Computed values

Formula	Space group	Case	Method	Remark	Result	experimental value
InScY2N4	No. 8	-1% biaxial strain parallel to (001)	GGA-PBEsol	-	d_max from In to its first coordination shell 2.601 Å; lattice strain perpendicular to the (001) planes 0.778 %	-
B2 AlNi	-	-1% biaxial strain parallel to (001)	MACE-MPA-0 (machine-learned potential)	without LO-TO splitting	ω_max(Γ) 280 1/cm	-
Mo2WNbS8	No. 25	-2% uniaxial deformation along [010]	r²SCAN	-	electronic density of states near the Fermi level (within about 0.4 eV) 0.227 states/eV per atom	-
In5Cl9	No. 167	at a pressure of 6 GPa	vdW-DF2	-	effective mass of electrons 0.51 m_e	-
W2TiSe6	No. 148	-	rev-vdW-DF2	-	theoretical band-gap energy 0.0 eV	-
CrPI	P-6m2	-	rev-vdW-DF2	-	electronic density of states near the Fermi level (within about 0.2 eV) 0.626 states/eV per atom; spin polarization near the Fermi level 58.29 %; maximum spin magnetic moment on a single atom 3.573 Bohr magnetons	-
Al2AsSb	No. 123	at a pressure of 1 GPa	GGA-PBEsol	without LO-TO splitting	ω_max(Γ) 284 1/cm	-
Mg4TeO7	No. 216	-	GGA-PBEsol	-	cell length a 8.600 Å; crystal density 3.518 g cm⁻³; avg. NN distance rNN 1.915 Å; distance from tellurium to the closest atom in its first coordination shell 1.972 Å; d_max from Te to its first coordination shell 1.972 Å	-
Ti2PbSrO6	No. 25	-	GGA-PBE	-	min. optical phonon freq. at Γ (imag. as negative) 74.55 1/cm; relative permittivity εr (electronic contribution, averaged over directions) 5.387; long-wavelength refractive index n∞ averaged over polarisation directions 2.321	Pb0.5Sr0.5TiO3 (alloy): refractive index = 2.27 (film, at 532 nm)
SnGe2Si3N8	No. 6	+1.2% biaxial strain parallel to (001)	GGA-PBE	-	theoretical band-gap energy 2.6 eV	-
FeMn2Cs5O6	No. 122	-	r²SCAN	-	net magnetic moment μ 0.4 Bohr magnetons per atom	-
InTe	No. 194	-	PBE+D3	-	theoretical lowest direct bandgap 0.170 eV	InTe (P63/mmc): band gap = 2.1 eV (film, 1 layer, scanning tunnelling spectroscopy)